BaAuNiGa intermetallic (R3m) by PBEsol => directionally averaged resistivity–mean free path product 13.67 10⁻¹⁶ Ω m², bulk resistivity × MFP, basal plane 10.86 10⁻¹⁶ Ω m², ρ0λ along c 28.42 10⁻¹⁶ Ω m², polycrystalline Poisson's ratio ν (Hill average) 0.396, aggregate compressional wave velocity VP 3.087 km/s, transverse sound velocity vt of the polycrystalline aggregate 1.283 km/s
MnPSe (Pmn21) by MACE-MPA-0 (machine-learned potential) (remark: doubtful: it relaxed to a cell whose proportions differ from the given one's by over 8%) => mean atomic volume 15.8 A^3/atom
ordered Ga0.625Al0.375P (R3m) by r²SCAN => mean atomic volume 20.4 A^3/atom
Ga4In2PtPdLa2 (C222) by LDA (remark: doubtful: it includes the strain energy of another functional's geometry) => E_f -0.68 eV atom⁻¹
MgZn3Te4 (P3m1) by evGW0@r2SCAN => calculated smallest direct gap 2.707 eV [observed: MgZn3Te4 (alloy, F-43m): band gap = 2.4 eV (UV-vis-NIR transmittance)]
ordered MgTe0.25S0.75 (P-43m) by AM05 => mean atomic volume 25.2 A^3/atom
Co3CuAl4 (P4/mmm) by PBEsol => C33 248.6 GPa, C44 139.4 GPa, polycrystalline Poisson's ratio ν (Hill average) 0.245, aggregate compressional wave velocity VP 7.157 km/s, transverse sound velocity vt of the polycrystalline aggregate 4.160 km/s, Debye temperature derived from elastic moduli 606.4 K
VPd intermetallic (Pmma) by PBEsol => DOS near EF (about ±0.2 eV) 1.222 states/eV per atom, average electron speed at the Fermi level 2.817 10⁵ m/s, direction-averaged ωp 4.901 eV, directionally averaged resistivity–mean free path product 7.434 10⁻¹⁶ Ω m²
InGaZnO4 (IGZO) (R3m), uniaxial [0001] strain of +2%, laterally clamped by r²SCAN => strain energy Es 3.860 meV per atom, uniaxial stress (tension positive) 5.235 GPa
ThCr2Si2-type Co2LaP2 by MACE-MPA-0 (machine-learned potential) (remark: without LO-TO splitting) => ω_max(Γ) 351 cm⁻¹ [observed: highest zone-centre phonon = 347.6 cm⁻¹ (single crystal, Raman)]
Pd3Cu2In intermetallic (P-6m2) by mBEEF => DOS near EF (about ±0.2 eV) 0.934 states/eV per atom
Pd3In intermetallic (P63/mmc) by r²SCAN => basal-plane ρe-ph at 300 K 14.58 micro-ohm cm, phonon-induced electrical resistivity in the c direction at 300 K 10.30 micro-ohm cm, electron-phonon coupling strength λ 0.177, conduction-electron mean free path at 300 K 14.39 nm
B2 PdMn (Pm-3m), shear strain of +5.4% between the [110] and [001] directions by r²SCAN (remark: not the ground state; doubtful) => average electron speed at the Fermi level 5.608 10⁵ m/s
PdSe2 (palladium diselenide) (Pbca), uniaxial [100] strain of +2%, laterally clamped by PBEsol => strain energy Es 2.599 meV per atom, uniaxial stress (tension positive) 2.145 GPa
magnesium lead tin telluride MgPb3Sn2Te6 (C2/m), under an applied pressure of 2 GPa by PBEsol => mean atomic volume 30.2 A^3/atom
Y2CuIn intermetallic (Fm-3m) by PET-OMat-S (machine-learned potential) => mean atomic volume 24.2 A^3/atom
ilmenite nickel titanate, -1.5% uniaxial deformation along [0001] by HSE06 (remark: not the ground state) => magnetization M 0.40 Bohr magnetons per atom [observed: unstrained NiTiO3 (R-3): saturation moment per atom = 0.446 μB (in a saturating field, 1.5 K, pulsed-field magnetisation)]
potassium gold iodide K3AuI2 (I4/mmm) by r2SCAN+D3(BJ) => effective mass of electrons 0.64 mₑ
Ca2AgAl7 (P-4m2) by rev-vdW-DF2 => DOS near EF (about ±0.2 eV) 0.200 states/eV per atom
Co2RuGeSi2 (P4mm) by HSE06 => mean atomic volume 11.7 A^3/atom
ordered Sr0.5Ca0.5O (P4/nmm), 2/2 superlattice by r²SCAN => mean atomic volume 15.7 A^3/atom
SiC (Imm2), at 15 GPa by evGW0@r2SCAN => calculated smallest direct gap 2.483 eV [observed: SiC (3C, F-43m) at ambient pressure: smallest direct gap = 6.0 eV (298 K)]
WPt2Ni2 intermetallic (C2/m) by PBEsol => calculated band gap 0.00 eV
W3SSe5 (P3m1) by r2SCAN+rVV10 => DOS near EF (about ±0.2 eV) 0.365 states/eV per atom, GH 28.20 GPa, polycrystalline Young's modulus (Hill) 69.82 GPa, C11 154.3 GPa, C12 -2.77 GPa, C13 27.05 GPa